First-principles data

zircon-type ZrSiO4, +1.5% uniaxial strain along [001]
functional: PET-OMat-S (machine-learned potential)
V/N: 11.3 Å³/atom
experiment: unstrained ZrSiO4 (I41/amd): volume 10.90 Å³/atom (diffraction)

NaYO2 in R-3m
functional: MACE-MPA-0 (machine-learned potential)
V/N: 14.3 Å³/atom
experiment: NaYO2 (C2/c): volume 13.62 Å³/atom (diffraction)

W4ZrHf in No. 216
functional: PBE
V/N: 18.6 Å³/atom

Ru2Cl3Br3 in No. 38
functional: rev-vdW-DF2
V/N: 24.1 Å³/atom

GeSi2 in No. 74, at 4.5 GPa
functional: GFN1-xTB (tight binding)
V/N: 21.6 Å³/atom

In5PAs4 in No. 8
functional: PET-OMat-S (machine-learned potential)
V/N: 29.0 Å³/atom

Ga7AlP6Sb2 in Pm, -1% biaxial strain in the (001) plane
functional: GFN1-xTB (tight binding)
V/N: 23.3 Å³/atom

yuanjiangite (SnAu)
functional: PBE
V/N: 23.9 Å³/atom
experiment: volume 22.35 Å³/atom (diffraction)

AlGaCo2 in No. 123
functional: PET-MAD-S 1.6 (machine-learned potential)
V/N: 11.4 Å³/atom

CaMnO3 in Pm-3m, at 2.5 GPa
functional: PET-OMat-S (machine-learned potential)
V/N: 10.8 Å³/atom

rutile molybdenum dioxide in No. 136
functional: PBEsol
V/N: 11.3 Å³/atom
experiment: volume 11.02 Å³/atom (diffraction)

ZnMgSe2 in No. 156, +1.6% biaxial strain in the (0001) plane
functional: vdW-DF-cx
V/N: 25.6 Å³/atom

Ni4N (tetranickel nitride) in No. 215
functional: PET-OMat-S (machine-learned potential)
V/N: 10.7 Å³/atom

B2SbN in No. 115
functional: PBEsol
V/N: 11.8 Å³/atom

B3AlP4 in Cm
functional: PBEsol
V/N: 13.6 Å³/atom

Nb3ZrN4 in No. 166, at 4 GPa
functional: PBE
V/N: 10.9 Å³/atom

NbRuBa2O6 in No. 123, -1.5% biaxial strain in the (110) plane
functional: vdW-DF2
V/N: 14.3 Å³/atom

CoRhRuTa in No. 47
functional: r2SCAN+rVV10
V/N: 13.6 Å³/atom

CsAu3S2 in P-3m1
functional: MACE-MPA-0 (machine-learned potential)
V/N: 33.9 Å³/atom
experiment: volume 28.11 Å³/atom (diffraction)

Gd3Y3Fe23 in R3m
functional: PBE+U
V/N: 15.1 Å³/atom

TiSiO4 (titanium orthosilicate) in No. 91
functional: rigid-ion Morse (force field)
V/N: 20.0 Å³/atom

NbTa3C4 in No. 65, +1.5% uniaxial strain along [001]
functional: PBE
V/N: 11.3 Å³/atom

Cu4Li4PAs3 in No. 38
functional: PBEsol
V/N: 14.6 Å³/atom

cubic FeBaO3 in No. 221, no spin
functional: PBEsol
V/N: 11.5 Å³/atom
experiment: FeBaO3 (R3m): volume 13.08 Å³/atom (293 K, diffraction)

CsCl-type CuGd, at 4 GPa
functional: PBE
V/N: 20.5 Å³/atom
experiment: CuGd (Pm-3m) at ambient pressure: volume 21.47 Å³/atom (diffraction)

CuInO in No. 95
functional: r2SCAN
V/N: 18.1 Å³/atom

Ge2ZrHfO6 in No. 25
functional: r2SCAN
V/N: 13.8 Å³/atom

AlCuCo in No. 156
functional: EAM (force field)
remark: doubtful: it relaxed to a cell whose proportions differ from the given one's by over 8%
V/N: 13.1 Å³/atom

RbCdBr3 in Pm-3m
functional: PBEsol
V/N: 32.4 Å³/atom

YTi2S4I in P4/mmm
functional: PBE
V/N: 25.6 Å³/atom

BaFCl in No. 129
functional: PW91
V/N: 24.0 Å³/atom
experiment: volume 23.25 Å³/atom (diffraction)

Hf5Ge3 in No. 193, -0.5% biaxial strain in the (10-10) plane
functional: PBE
V/N: 19.2 Å³/atom